Calculated properties

1. CuFeBr2I2 (P1), +2% biaxial strain in the (001) plane, other dimensions held: HSE calculated E_gap 2.04 eV
2. monoclinic NiPd4Se (C2/m), on the lattice of Pd4PtSe: PBEsol+DMFT calculated E_gap 0.00 eV
3. rhombohedral Y2IrPd3 (R-3m), at 12 GPa: HSE calculated E_gap 0.00 eV
4. monoclinic SnGeSSe3 (P21/m), +3% biaxial strain in the (100) plane: HSE06+D3 calculated E_gap 1.01 eV
5. monoclinic InAl2Ga2Sb3As2 (Cm): vdW-DF (remark: doubtful: the gap is so narrow that the bands may be crossed or inverted) calculated E_gap 0.05 eV
6. cubic MnNi7 (Im-3m): AM05 calculated E_gap 0.00 eV
7. trigonal ScCsTe2O8 (P-3m1), on the lattice of ScCsSe2O8: PBEsol0 calculated E_gap 5.56 eV
8. Fe5Pt6Mn (Cmmm): GGA-PBEsol calculated E_gap 0.00 eV
9. trigonal HgMg3S3Te (P3m1): HSEsol calculated E_gap 0.84 eV
10. monoclinic Ga2IBr (C2/m): vdW-DF-C09 calculated E_gap 0.49 eV
11. K3TeO3F3 (R3): SOGGA11-X calculated E_gap 6.77 eV
12. orthorhombic TiO2 (titania) (Ama2), on the lattice of GeO2: HSE calculated E_gap 5.66 eV [measured: unstrained TiO2 (I41/amd): band gap 3.4 eV]